Computed values

Y3IrRhPtZn3 in P3 | DFT (r2SCAN) | lattice constant a: 7.180 Å | c: 3.844 Å
AgCuGa2Se2Te2 in No. 5 | DFT (r2SCAN) | lattice constant a: 8.428 Å | lattice parameter b: 11.62 Å | c: 5.944 Å | conventional unit cell angle β: 134.2 °
TiVMo2N4 in No. 187, S on the N site (next to 3 Mo and 3 V), sublattice concentration 1/16 | DFT (r2SCAN) | lattice constant a: 2.854 Å | c: 11.15 Å | ⟨d⟩ from the doped site to its 6 NNs: 2.294 Å | relative change in volume per atom: 3.489 %
WMoNi2 in No. 123, Zr on the W site, sublattice concentration 1/8 | DFT (r2SCAN) | lattice constant a: 3.745 Å | c: 3.747 Å | ⟨d⟩ from the doped site to its 12 NNs: 2.714 Å | relative change in volume per atom: 1.151 %
YGa5Al in No. 123, Ca on the Y site, 25% Ca-doped | DFT (r2SCAN) (remark: doubtful: the k-mesh, or the interpolation on it, may be too coarse) | lattice constant a: 4.500 Å | c: 6.720 Å
Ti5Al in Cmmm | DFT (r2SCAN) | lattice constant a: 4.073 Å | lattice parameter b: 12.26 Å | c: 4.052 Å | density: 4.373 g cm⁻³ | mean NN distance: 2.868 Å | mean separation ⟨d⟩ between aluminum and its 12 closest neighbors: 2.872 Å
H4MnAs3NS6 in R3, C substituting for N, 1 in 4 | DFT (r2SCAN) | lattice constant a: 9.298 Å | c: 11.06 Å | ⟨d⟩ from the doped site to its 4 NNs: 1.086 Å | relative change in volume per atom: 0.288 %
Ba2AuP in No. 166 | DFT (r2SCAN) | lattice constant a: 4.707 Å | c: 23.02 Å
In2SnBi2 in No. 12, Al on the Sn site, 25% Al-doped | DFT-PBEsol | lattice constant a: 9.054 Å | lattice parameter b: 5.769 Å | c: 11.38 Å | ⟨d⟩ from the doped site to its 11 NNs: 3.345 Å | relative change in volume per atom: -0.762 %
SnGeSTe in No. 6 | r2SCAN+rVV10 | lattice constant a: 4.682 Å | lattice parameter b: 4.028 Å | c: 11.24 Å | density: 5.497 g cm⁻³ | mean NN distance: 2.633 Å | mean nearest-neighbour (NN) separation for sulfur: 2.449 Å
Ruddlesden-Popper Ba2SnO4 in No. 139, Mo on the Sn site, sublattice concentration 1/5 | DFT (r2SCAN) | lattice constant a: 4.151 Å | c: 13.29 Å | ⟨d⟩ from the doped site to its 6 NNs: 2.048 Å | relative change in volume per atom: -0.498 %
Ti3WIr2 in No. 123 | DFT (r2SCAN) | lattice constant a: 3.124 Å | c: 9.323 Å | density: 12.99 g cm⁻³ | mean NN distance: 2.679 Å | minimum nearest-neighbour distance: 2.669 Å
La5Ru2Zn in No. 69, Ba on the La site (3-fold site), sublattice concentration 1/20 | DFT-PBEsol | lattice constant a: 11.05 Å | lattice parameter b: 11.14 Å | c: 13.81 Å | ⟨d⟩ from the doped site to its 3 NNs: 3.242 Å | relative change in volume per atom: 1.207 %
Ba3MgAg2 in No. 123 | DFT (r2SCAN) | lattice constant a: 4.127 Å | c: 12.90 Å | density: 4.929 g cm⁻³ | mean NN distance: 3.577 Å | minimum nearest-neighbour distance: 3.527 Å
pyrochlore Gd2Sn2O7, Zr on the Gd site, sublattice concentration 1/8 | DFT-PBEsol | lattice constant a: 10.44 Å | ⟨d⟩ from the doped site to its 8 NNs: 2.341 Å | relative change in volume per atom: -0.407 %
Y2CdZnAs2O2 in No. 115 | hybrid DFT (HSE06) | lattice constant a: 4.014 Å | c: 9.021 Å | density: 6.140 g cm⁻³ | mean NN distance: 2.457 Å | mean separation ⟨d⟩ between zinc and its 8 closest neighbors: 2.747 Å
RbScGeBr6 in No. 149 | DFT-PBEsol | lattice constant a: 7.005 Å | c: 7.555 Å | density: 3.530 g cm⁻³ | mean NN distance: 2.738 Å | minimum nearest-neighbour distance: 2.637 Å
HgP2 in No. 33, Cd on the Hg site, 25% Cd-doped | hybrid DFT (HSE06) | lattice constant a: 9.879 Å | lattice parameter b: 5.434 Å | c: 5.172 Å | ⟨d⟩ from the doped site to its 4 NNs: 2.585 Å | relative change in volume per atom: 0.437 %
FrMnCl3 in P63/mmc, Bi substituting for Mn, 1 in 6 | DFT (r2SCAN) | lattice constant a: 7.536 Å | c: 6.155 Å | ⟨d⟩ from the doped site to its 6 NNs: 2.799 Å | relative change in volume per atom: 1.705 %
Ba3As2O8 in R-3m | DFT (r2SCAN) | lattice constant a: 5.789 Å | c: 21.29 Å; vs experiment: a = 5.767, c = 21.163 Å (diffraction)
PtSe2 in No. 166 | HSE06+D3 | lattice constant a: 3.680 Å | c: 17.34 Å | density: 8.647 g cm⁻³ | mean NN distance: 2.493 Å | mean interlayer distance: 5.780 Å; vs experiment: PtSe2 (P-3m1): density 9.53 g/cm³
TaMoN in No. 8 | DFT (r2SCAN) | lattice constant a: 5.080 Å | lattice parameter b: 2.934 Å | c: 5.366 Å | density: 12.73 g cm⁻³ | mean NN distance: 2.154 Å | conventional unit cell angle β: 108.3 °
L10 FePt in No. 123, Sb on the Pt site, sublattice concentration 1/16 | DFT (r2SCAN) | lattice constant a: 2.719 Å | c: 3.802 Å | ⟨d⟩ from the doped site to its 12 NNs: 2.764 Å | relative change in volume per atom: 1.053 %
ScIn2S4 in Imma | DFT (r2SCAN) | lattice constant a: 7.646 Å | lattice parameter b: 7.736 Å | c: 11.04 Å